Calculated properties

Crystal & Symmetry & Case & Theory & Remark & Average volume per atom [A^3/atom] & experiment \\
\hline
ordered Ba0.5Sr0.5PbSe2 & P2/m, monoclinic & - & optB88-vdW & - & 32.0 & - \\
NiSe2 & C2/m & +1.2% biaxial strain in the (001) plane & PET-OMAD-S (machine-learned potential) & - & 17.4 & unstrained NiSe2 (Pa-3): volume 17.65 Å³/atom (diffraction) \\
Cu$_{3}$Y$_{3}$CdMg$_{2}$ & Amm2, No. 38 & -2.25% biaxial strain in the (001) plane & HSE & - & 21.0 & - \\
Al$_{4}$Ir$_{5}$Hf & P4/mmm, No. 123 & - & OFR2 & - & 14.1 & - \\
RbZnSeH & R-3m & - & GGA-PBEsol & - & 22.4 & - \\
PbAs2O6 & P-31m & at 7.5 GPa & MACE-MPA-0 (machine-learned potential) & - & 12.5 & - \\
Hg$_{2}$Cu$_{4}$SiGeS$_{4}$Se$_{4}$ & P1, No. 1 & -1.6% biaxial strain in the (010) plane & PET-MAD-S 1.6 (machine-learned potential) & - & 20.7 & - \\
C$_{26}$H$_{10}$F$_{4}$S$_{4}$ & P2$_{1}$/c, No. 14 & at 1 GPa & rVV10 & - & 10.6 & C26H10F4S4 (P21/c) at ambient pressure: volume 11.46 Å³/atom (113 K, diffraction) \\
WY$_{2}$ & I4/mmm, No. 139 & - & SevenNet-0 (machine-learned potential) & - & 26.9 & - \\
infinite-layer YNiO2 & P4/mmm & - & optPBE-vdW & - & 11.7 & - \\
In$_{3}$BP$_{2}$Sb$_{2}$ & Pm, No. 6 & - & GGA-PBEsol & - & 22.7 & - \\
Sc$_{8}$AsP$_{3}$Se$_{4}$ & R-3m, No. 166 & - & HISS & - & 19.6 & - \\
CuCoW & I4mm, No. 107 & - & vdW-DF-cx & - & 12.4 & - \\
AgBaBr$_{6}$ & C2/m, No. 12 & - & r²SCAN & - & 31.6 & - \\
manganese aluminum boride MAB phase & Cmmm, No. 65 & -2% uniaxial strain along [001] & HISS & doubtful: the run may have ended in a false, metastable or unconverged electronic or spin state & 8.8 & unstrained Mn2AlB2 (Cmmm): volume 9.35 Å³/atom (diffraction) \\
Al$_{4}$Pd$_{2}$Sc$_{3}$ & P-6, No. 174 & - & HSE & - & 17.9 & - \\
4H(b)-tantalum diselenide & - & -2.4% uniaxial strain along [11-20] & r2SCAN+D3(BJ) & - & 21.6 & unstrained TaSe2 (P63/mmc): volume 21.67 Å³/atom (diffraction) \\
TiMnAs & P-62m & spins parallel & AM05 & - & 13.3 & - \\
Zn$_{2}$Ge$_{2}$PAs$_{3}$ & C2, No. 5 & - & r²SCAN & - & 21.9 & - \\
Fe7Co3PdNi3 & P4mm & - & GGA-PBEsol & - & 11.2 & - \\
Ru$_{7}$Si$_{2}$O$_{12}$ & C2/c, No. 15 & - & rMS-RPBEl & - & 10.7 & - \\
Zr3FeSe6 & R-3 & - & GGA-PBEsol & - & 21.0 & - \\
PtCoBa$_{2}$N & P4/mmm, No. 123 & at 4 GPa & r²SCAN & - & 21.8 & - \\
Rb2SiH6 & Fm-3m & - & r²SCAN & - & 14.8 & - \\